Computed values

formula & symmetry & functional & volume per atom [A^3/atom] & expt. \\
\hline
CsCl-type RuAl & - & PBEsol & 13.2 & volume = 13.39 Å³/atom (diffraction) \\
NbMoB2 & Pmc21 & PET-OMat-S (machine-learned potential) & 11.0 & - \\